DFT results

1T-PtS2 (P-3m1) | HSE06+D3 | a 3.531 angstrom | c-axis length 5.170 angstrom | D_calc 7.711 g cm⁻³ | mean nearest-neighbor separation 2.370 angstrom | smallest first-neighbour distance of sulfur 2.370 angstrom | longest S bond length in the first coordination shell 2.370 angstrom; vs experiment: a = 3.542, c = 5.043 Å (CdI2 type, single crystal), density 7.66 g/cm³ (hexagonal, powder)
Ni2RhZr3 (P4/mmm, No. 123) | r2SCAN | E_f -0.5 eV atom⁻¹
LiAsF6 (lithium hexafluoroarsenate(V)) (R-3, No. 148) | PBEsol (remark: doubtful) | a 5.073 angstrom; vs experiment: a = 5.016, c = 13.028 Å (powder XRD)
Ta3Mo2Co (P4/mmm) | RPA@PBEsol (remark: doubtful: it includes the strain energy of another functional's geometry) | E_f -0.2 eV atom⁻¹
Sc2TeS (R3m) | LDA | E_f -1.7 eV atom⁻¹
Ag2RhTi (I4/mmm, No. 139), at 4.5 GPa | MACE-MPA-0 (machine-learned potential) (remark: without LO-TO splitting) | highest phonon wavenumber at q = 0 (without LO–TO splitting) 235 1/cm
O8P2SrZr (C2/m, No. 12), on the lattice of SrZrAs2O8 | r2SCAN | calculated VBM–CBM gap 4.4 eV
N2Sc3 (P-3m1, No. 164), +1.5% biaxial strain in the (0001) plane | HSE06 | calculated VBM–CBM gap 0.0 eV